MgB7 in Amm2 by hybrid DFT (HSE06) -> calculated band gap 1.4 eV [lab value: MgB7 (Imma): band gap = 1.9 eV (single crystal, UV-vis spectroscopy)]